Computed values

crystal, symmetry, system, theory, remark, result, expt.
tetragonal CuY2S4, I4/mmm, -, SCAN, -, computed energy band gap 0.0 eV, -
NbTaTi2Si4, Pmm2, -, r²SCAN, -, average DOS within approximately ±0.2 eV of the Fermi level 0.484 states/eV per atom, -
simple cubic Sn, -, at 0.5 GPa, RPBE, -, mean atomic volume 30 Å³ per atom, Sn (I41/amd) at ambient pressure: volume 27.05 Å³/atom (diffraction)
NbMo2, Fmmm, -, GGA-PBE, -, aggregate shear-wave velocity VS 3.183 km/s; Debye temperature from elastic constants 417.0 K, -
trigonal Cd2MgO3, P3m1, -, LDA+U, doubtful: the gap is so narrow that the bands may be inverted, harmonic average of the effective mass of holes over crystal directions 0.263 m₀, -
MgZnSSe, P3m1, -, GGA-PBEsol, -, low-frequency dielectric constant 9, -
cubic TmAs, Fm-3m, at the lattice parameters of TmSb, r²SCAN, -, magnetic moment 0.9 μB/atom, -
orthorhombic Fe13Y2Tm2B4, Cmmm, -, GGA-PBE, -, mean atomic volume 14 Å³ per atom, -
monoclinic Al2Cu3Ag3, Pm, -, PET-OMat-S (machine-learned potential), -, lowest optical phonon frequency at Γ (imaginary shown as negative) 68.12 cm⁻¹, -
tetragonal BeLiAs, P4/nmm, biaxially strained by +1.5% in the (110) plane, PBEsol+D3(BJ), -, computed energy band gap 0.9 eV, -
orthorhombic Ti2WNbO8, Immm, +1.5% axial strain in the [100] direction, DFT-LDA, -, average DOS within approximately ±0.4 eV of the Fermi level 0.522 states/eV per atom; ΔE vs. the undeformed cell 2.061 meV/atom; uniaxial stress (tension positive) 4.221 GPa, -
orthorhombic Sn5C4Ge, Imm2, -, GGA-PBEsol, -, ΔHf 0.7 eV atom⁻¹, -
monoclinic InScN2, C2/m, -, SevenNet-l3i5 (machine-learned potential), -, ΔHf -0.8 eV atom⁻¹, -
rhombohedral GePbCSn, R3m, -, GGA-PBEsol, -, ΔHf 0.7 eV atom⁻¹, -
orthorhombic Al3GaP4, Pmm2, -, GGA-PBEsol, -, average DOS within approximately ±0.2 eV of the Fermi level 0.214 states/eV per atom, -
orthorhombic SiTeO4, Cmmm, -, PET-OMat-S (machine-learned potential), -, G_VRH 88.32 GPa; VRH Young's modulus 227.8 GPa; ν_VRH 0.290; polycrystalline longitudinal sound velocity 7.422 km/s; aggregate shear-wave velocity VS 4.038 km/s; Debye temperature from elastic constants 599.0 K, -